{"compound": "Mn2Tl3GeCl9", "space_group": "P-3m1", "method": "r2SCAN+U+rVV10", "electron band mass [mₑ]": 0.48}
{"compound": "BaCu(SeO3)2", "space_group": "P21/c", "method": "r2SCAN+U", "mean atomic volume [Å³/atom]": 15.7, "measured": "BaCu(SeO3)2 (C2/c): volume = 16.47 Å³/atom (diffraction)"}
{"compound": "FePtO2", "space_group": "R-3m", "method": "r2SCAN+U", "largest local spin moment inside an integration sphere [Bohr magnetons]": 3.92}
{"compound": "NiFe3V2P6O24", "space_group": "P1", "method": "HSE", "largest sphere-integrated Fe moment magnitude [Bohr magnetons]": 4.00, "largest sphere-integrated Ni moment magnitude [Bohr magnetons]": 1.72, "largest sphere-integrated V moment magnitude [Bohr magnetons]": 1.59}
{"compound": "CrRu2Ge", "space_group": "P4/mmm", "method": "r²SCAN", "C_abs/V of a small sphere in water (400–700 nm) [μm²/μm³]": 9.3, "C_abs/V of a small sphere in water (700–1350 nm) [μm²/μm³]": 2.5}
{"compound": "Ti3C", "space_group": "Immm", "method": "r²SCAN", "mean atomic volume [Å³/atom]": 14.6}
{"compound": "Pt3Ni2La", "space_group": "P6/mmm", "method": "r²SCAN", "mean imaginary part of the interband dielectric function from 800 to 2500 nm": 52}
{"compound": "Cu3AgLi4F12", "space_group": "Im-3", "method": "r²SCAN", "magnetization M [μ_B/atom]": 0.10}